Simulation summary

Mg2NiCd2Zn (space group F222) was studied in vdW-DF2, where its V/N equals 19.3 Å^3/atom.
WMo7N8 (space group P2/m) was studied in MACE-MPA-0 (machine-learned potential), where its V/N equals 9.9 Å^3/atom.
Ru4Pt2NiAl7 (space group P4mm) (uniaxial [110] strain of -2.4%) was studied in MACE-MPA-0 (machine-learned potential), where its V/N equals 13.5 Å^3/atom.
Hg2SnF6 (space group P-31m) was studied in DFT-PBEsol, where its V/N equals 17.2 Å^3/atom.
Within revTPSS, PbSnSeTe (space group P4/mmm) ((001)-plane biaxial strain: -2%) is found to have a V/N of 29.5 Å^3/atom.
Within MACE-MPA-0+D3(BJ) (machine-learned potential), ScInGa2O6 (space group R3) (+3% biaxial strain in the (0001) plane) is found to have a V/N of 11.4 Å^3/atom.
Within PET-OMat-S (machine-learned potential), Co3InPbS2 (space group R-3m) ((0001)-plane biaxial strain: -3%) is found to have a V/N of 15.8 Å^3/atom.
Within DFT-PBEsol, B1 SrSe is found to have a V/N of 29.7 Å^3/atom. Experimentally, it has a volume of 30.23 Å³/atom (diffraction).